Calculations on SrCuGa2Sn (Imm2, orthorhombic) with SevenNet-l3i5 (machine-learned potential) yield an atomic volume of 22.1 A^3/atom.

With DFT-r2SCAN, we obtain for D0a NbNi3 (-2% uniaxial strain along [010]) a longest Ni bond length in the first coordination shell of 2.696 angstrom and a strain averaged over the two transverse directions of 0.570 %.

With r²SCAN+D3(BJ), we obtain for La2YCuO6 (P2/m, monoclinic) a theoretical band-gap energy of 1.06 eV.

With SOGGA, we obtain for CsZnBiBr6 (P312) a frequency of the lowest Γ-point optical mode (negative values denote imaginary frequencies) of 23.11 cm-1, a mean clamped-ion dielectric constant of 3.630, a n∞ (orientational average) of 1.905 and a birefringence n∥ − n⊥ relative to the optic axis of -0.271.

Calculations on Ga3AlP2Sb2 (R3m, rhombohedral) with PET-OMat-S (machine-learned potential) yield a frequency of the lowest Γ-point optical mode (negative values denote imaginary frequencies) of 39.21 cm-1.

With SevenNet-l3i5 (machine-learned potential), we obtain for Hf2Zr2CN3 (P3m1, trigonal) an E_f of -1.48 eV/atom.

Calculations on Sn3GeS2Se6 (P3m1) (+1.6% biaxial strain in the (0001) plane, other dimensions held) with HSE06+D3(BJ) yield a theoretical band-gap energy of 0.78 eV.

With DFT-HSE06, we obtain for stannite Cu2MnSnS4 (I-42m, tetragonal) (+1.5% biaxial strain in the (110) plane) a maximum local spin moment of 4.479 μB, an E_strain of 3.410 meV atom⁻¹ and a mean in-plane stress (negative in compression) of 1.740 GPa. Experiment gives unstrained Cu2MnSnS4 (I-42m) an ordered moment of 4.28 μB (single crystal, for Mn, 2 K, single-crystal neutron diffraction).